First-principles data

Compound & Space group & Case & Theory & Result & lab value \\
\hline
ScRbTe2 & R-3m & - & HSE06 & calculated min. direct gap 2.295 eV & - \\
Cd2SeTe & P3m1 & - & HSE06 & calculated min. direct gap 0.996 eV & - \\
AlKSiO4 & I-4 & ε_biax = +2.4% in the (110) plane & HISS & calculated min. direct gap 7.156 eV & - \\
VZn2AcN4 & I-42m & - & mBEEF & calculated min. direct gap 1.795 eV & - \\
GaBP2 & R3m & +3% biaxial strain in the (0001) plane & evGW@r²SCAN & calculated min. direct gap 1.953 eV & - \\
ZnYPS & R-3m & - & LDA & calculated min. direct gap 0.908 eV & - \\
tetragonal WO3 & P4/ncc & -3% uniaxial strain along [110] & DSH & calculated min. direct gap 3.186 eV & unstrained WO3 (P21/c): smallest direct gap 3.5 eV (direct optical gap, photoelectrochemical) \\
Zn3Cd2S2Se3 & Imm2 & -2.25% strain applied along the [010] axis & DD-PBE0 & calculated min. direct gap 2.085 eV & - \\
AlGaN2 & R3m & at p = 2 GPa & GW (G₀W₀@r²SCAN) & calculated min. direct gap 4.436 eV & - \\
CaAg2Se2 & P-3m1 & - & HSEsol & calculated min. direct gap 1.441 eV; direction-averaged hole mass m_h (harmonic mean) 0.311 m₀ & - \\
Mg4CsSb3 & P4/mmm & at p = 2 GPa & HSE06 & calculated min. direct gap 1.423 eV & - \\
Bi3Ca6IBr2 & C2/m & - & AM05 & calculated min. direct gap 0.806 eV & - \\
Cd4MgSe2Te3 & R3m & at p = 6 GPa & PBEsol & calculated min. direct gap 0.481 eV & - \\
Al2AgCuC2O2Cl8 & P1 & -1.5% strain applied along the [010] axis & DD-RSH-CAM & calculated min. direct gap 8.373 eV & - \\
Cd2AgCuBa2S5 & Cm & ε_biax = +0.75% in the (001) plane & r²SCANh+SOC & calculated min. direct gap 1.972 eV; ΔE vs. the undeformed cell 0.799 meV atom⁻¹; average of the two in-plane principal stresses (tension taken as positive) 0.709 GPa & - \\
Ga2IClBr4 & P1 & - & HSE06+D3(BJ) & calculated min. direct gap 3.103 eV; direction-averaged hole mass m_h (harmonic mean) 0.992 m₀; G_VRH 10.24 GPa; aggregate Young's modulus Y (VRH) 26.18 GPa; Hill-averaged Poisson ratio 0.278 & - \\
ZrSiC2 & P3m1 & at p = 7.5 GPa & r2SCAN & calculated min. direct gap 1.034 eV & - \\
2H-CuScO2 & P63/mmc & -3% strain applied along the [1-100] axis & LDA+U & calculated min. direct gap 2.873 eV & unstrained CuScO2 (3-layer polytype, R-3m): optical gap 3.88 eV (powder, UV-vis absorption spectra) \\
Ga3PSb2 & I-4m2 & - & M06-SX & calculated min. direct gap 0.935 eV & - \\
Mo2WS2Se4 & Cm & - & rVV10 & calculated min. direct gap 1.199 eV & - \\
Zn2NaKAs2 & P-3m1 & with the lattice vectors of KNaZn2P2 & MS2 & calculated min. direct gap 0.922 eV & - \\
Pb5Ge2S5Se2 & R3m & - & HSE06 & calculated min. direct gap 0.811 eV & - \\
CdMgS2 & P3m1 & -3% strain applied along the [1-100] axis & HSE06 & calculated min. direct gap 2.776 eV & - \\
Al4N3P & Cm & - & r²SCAN+D3(BJ) & calculated min. direct gap 0.895 eV & - \\